Computed values

According to AM05, D022 vanadium trialuminide [I4/mmm] has a lattice parameter a of 3.738 angstrom and a lattice constant c of 8.242 angstrom. Measurements on it find a = 3.78, c = 8.321 Å (diffraction). At the optB86b-vdW level, hafnium germanate [I41/a] shows a lattice parameter a of 4.872 angstrom and a lattice constant c of 10.529 angstrom. As measured, it has a = 4.862 Å (scheelite, X-ray diffraction).